Computed values

Crystal, Symmetry, Case, Method, Remark, Enthalpy of formation [eV atom⁻¹], measured
HfCoNiSi2, "F222, orthorhombic", F222 order, GGA-PBEsol, -, -0.80, -
Sn3GeSi2N8, "Pm, monoclinic", -, PET-MAD-S 1.6 (machine-learned potential), -, -0.26, -
MnGaSe2Cl, "P2/m, monoclinic", -, GGA-PBEsol, not the ground state, -0.34, -
γ-TiCu, "P4/nmm, tetragonal", -, GGA-PBE, doubtful: it includes the strain energy of another functional's geometry, -0.13, "formation enthalpy -19.2 kJ/mol (powder, high-temperature calorimetry)"